With r2SCAN meta-GGA, we obtain for NiPtAu₂ (P4mm) a density of states at the Fermi level of 0.70 per eV per atom.
Calculations on CaHfRh₂ (P4/mmm) with r2SCAN meta-GGA yield an electron occupation of the 5d subshell per hafnium atom of 2.8, a Hf 5d-band center vs. EF (occupied states) of -3.09 eV, an electron occupation of the 4d subshell per rhodium atom of 8.5 and a Rh 4d-band center vs. EF (occupied states) of -2.60 eV.
With r2SCAN+rVV10, we obtain for SnSb4Te7 (P21/m) an energy above hull (E_hull) of 35 meV/atom, an E_coh per atom of 2.80 eV/atom, a ρ_calc of 6.09 g cm⁻³ and a formation energy per atom including spin-orbit coupling of -0.114 eV/atom. When SnSb4Te7 (P-3m1) is measured, the formation enthalpy is -202.4 kJ/mol, or -0.1748 eV/atom (powder, 298 K, EMF of concentration cells).
Calculations on Fe3BO6 (Pnma) with r2SCAN+U yield a C11 of 316 GPa, a C12 of 138 GPa, a C13 of 127 GPa, a C22 of 327 GPa, a C23 of 133 GPa and a C33 of 337 GPa.
Calculations on LaNi₂Si (P6₃/mmc) with r2SCAN meta-GGA yield a principal EFG component Vzz at the La site of -17.6 ×10²¹ V/m², a lanthanum electric field gradient (EFG) asymmetry parameter of 0.00, a magnitude of CQ(La) of 87.5 MHz, a highest nuclear quadrupole resonance frequency of lanthanum of 18.7 MHz, a principal EFG component Vzz at the Ni site of 5.06 ×10²¹ V/m² and a nickel electric field gradient (EFG) asymmetry parameter of 0.00.
With r2SCAN meta-GGA, we obtain for Er2CF2 (P-3m1) an effective mass of holes in the a–b plane of 1.6 m₀ and a c-axis hole effective mass of 17 m₀.
With r2SCAN meta-GGA, we obtain for AgAu₂Zn₆ (C2/m) an electron occupation of the 4d subshell per silver atom of 9.9, an Ag 4d-band center vs. EF (occupied states) of -5.52 eV, an electron occupation of the 5d subshell per gold atom of 9.8, an Au 5d-band center vs. EF (occupied states) of -5.36 eV, an electron occupation of the 3d subshell per zinc atom of 10 and a Zn 3d-band center vs. EF (occupied states) of -7.99 eV.
With r2SCAN meta-GGA, we obtain for NiRu₂ (Cmcm) a Ni-3d N(EF) per eV per Ni atom of 1.03 and a Ru-4d N(EF) per eV per Ru atom of 1.07.
With r2SCAN+rVV10, we obtain for MgAsS3 (C2/m) a nearest-neighbour As–S distance of 2.16 Å and a nearest-neighbour Mg–S distance of 2.63 Å.
With r2SCAN+rVV10, we obtain for C₃₀H₂₀Co₂N₆O₈ (P1̄) a Pugh's ratio B/G of 2.07, a compressional wave velocity of 3.98 km/s, a transverse sound velocity of 2.16 km/s, an average sound velocity of 2.41 km/s, a Debye temperature (ΘD) of 337 K and a glass limit of κ_lat of 1.0 W/mK.
With r2SCAN meta-GGA, we obtain for Sc₆CoPt₅ (Cmmm) an elastic shear modulus of 51.8 GPa, an E of 138 GPa, a negative ratio of transverse to axial strain of 0.34, a ρ_calc of 10.4 g cm⁻³, a bulk modulus of elasticity of 141 GPa and a universal anisotropy index (5G_V/GR + KV/KR − 6) of 0.14.
With r2SCAN meta-GGA, we obtain for Li2PbF6 (P-31m) an electron effective mass for density of states calculations of 0.90 m₀, a Nc at room temperature of 2.2e+19 cm⁻³, a hole effective mass mh* of 8.2 m₀, a density of states effective mass of holes of 15 m₀, a Nv at room temperature of 1.5e+21 cm⁻³ and a splitting of the top two valence bands of 0.00 eV.
Calculations on Y₄Fe₄Al (C2/m) with r2SCAN meta-GGA yield a C44 of 49.2 GPa, a C55 of 31.0 GPa, a C66 of 37.6 GPa, a C15 of -0.3 GPa, a C25 of -5.4 GPa and a C35 of 0.1 GPa.
With r2SCAN+U, we obtain for BaV₁₃O₁₈ (P1) a mean Bader effective charge QB of Ba of 1.66 e, a mean Bader effective charge QB of V of 1.76 e and a mean Bader effective charge QB of O of -1.36 e.
With r2SCAN meta-GGA, we obtain for AlTaO₄ (aluminum orthotantalate) (P2₁/c) a m* of holes at 17° from the c-axis of 1.7 m₀, a b-axis hole mass mh,b of 2.0 m₀ and a hole eff. mass (17° from bc-plane normal) of 5.4 m₀.
Calculations on Sc₆CoGa₂ (P6̄2m) with r2SCAN meta-GGA yield an ε″ (interband, 3 eV) of 12 and an ε″ (interband, 5 eV) of 7.2.